Hf$_3$S$_5$Se (space group P3m1) was studied in DFT (LDA), where its CBM effective mass equals 0.52 m_0.
CoFe$_2$Si (space group P4/mmm) was studied in revPBE, where its magnetic moment per atom equals 1.3 μB per atom. Measurements on CoFe2Si (F-43m) find a saturation moment per atom of 1.22 μB (polycrystal, 5 K, SQUID magnetometry at 5 T).
Sn$_3$Ge (space group P$\bar{4}$m2) ((001) in-plane biaxial strain of -0.8%) was studied in GFN1-xTB (tight binding), where its min. optical phonon freq. at Γ (imag. as negative) equals 17.28 cm⁻¹.
Within DFT-PBE, RuHfPb$_2$O$_6$ (space group Fm$\bar{3}$m) is found to have a formation enthalpy of -1.8 eV atom⁻¹.
Within DFT-r2SCAN, SiGeAs$_2$O (space group P2$_1$) is found to have a calculated electronic band gap of 1.2 eV.
Within HSE06@PBE, InYBa$_2$Se$_5$ (space group Cmc2$_1$) ((001) in-plane biaxial strain of +1%) is found to have a calculated min. direct gap of 1.958 eV. In experiments on unstrained InYBa2Se5 (Cmc21), the band gap is 2.31 eV (powder, diffuse reflectance).
NbW$_2$VS$_8$ (space group Pmm2) ((010) in-plane biaxial strain of -0.8%) was studied in r2SCAN+D3(BJ)-ATM, where its DOS near E$_F$ (about ±0.4 eV) equals 0.175 states/eV per atom, its spin polarisation in the vicinity of the Fermi level equals -31.36 % and its highest spin moment of any atom equals 1.018 Bohr magnetons.
Within DFT-PBE, iridium is found to have a D$_{calc}$ of 21.98 g/cm3, a mean distance to the closest neighbouring atom of 2.738 angstrom, a lattice parameter a of 3.873 angstrom and an average nearest-neighbor distance at the 12-coordinate Ir site of 2.738 angstrom. Measurements on it find a density of 22.5 g/cm³ (fcc, 293 K) and a = 3.839 Å (fcc, synthetic).
Within DFT (LDA), Sn$_2$Fe$_6$Hf$_3$C (space group P$\bar{3}$m1) (remark: doubtful: it includes the strain energy of another functional's geometry) is found to have a formation enthalpy of 0.0 eV atom⁻¹.
Within PET-OMat-S (machine-learned potential), Cd$_2$SeTe (space group P3m1) ((0001) in-plane biaxial strain of -3%) (remark: without LO-TO splitting) is found to have a highest Γ-point phonon frequency of 169 cm⁻¹.
Ti$_8$Li$_3$O$_{16}$ (space group P$\bar{4}$m2) (ε_[001] = -1.5%, uniaxial) was studied in optB88-vdW, where its DOS near E$_F$ (about ±0.4 eV) equals 0.289 states/eV per atom.
Within DFT-PBE, CoRuTaTi (space group P4mm) ((110) in-plane biaxial strain of +3%) (remark: doubtful) is found to have a DOS near E$_F$ (about ±0.2 eV) of 0.729 states/eV per atom, a highest spin moment of any atom of 1.321 Bohr magnetons and a strain energy of 23.74 meV/atom.
Pd$_2$CoSi$_6$ (space group Immm) was studied in DFT-PBE (remark: without LO-TO splitting), where its highest Γ-point phonon frequency equals 355 cm⁻¹.
Within DFT-PBE, Cd$_4$MgTe$_5$ (space group Imm2) ((010) in-plane biaxial strain of +2.4%) is found to have an average in-plane stress (σ$_{xx}$ + σ$_{yy}$)/2 (tensile > 0) of 1.398 GPa.
Within DFT-r2SCAN, CrZn$_2$ScO$_5$ (space group P6$_3$/mmc) is found to have a highest spin moment of any atom of 2.910 Bohr magnetons.
Li$_2$Mg (space group Fd$\bar{3}$m) ((001) in-plane biaxial strain of +2%) was studied in SevenNet-0 (machine-learned potential), where its strain energy equals 1.740 meV/atom and its average in-plane stress (σ$_{xx}$ + σ$_{yy}$)/2 (tensile > 0) equals 0.657 GPa.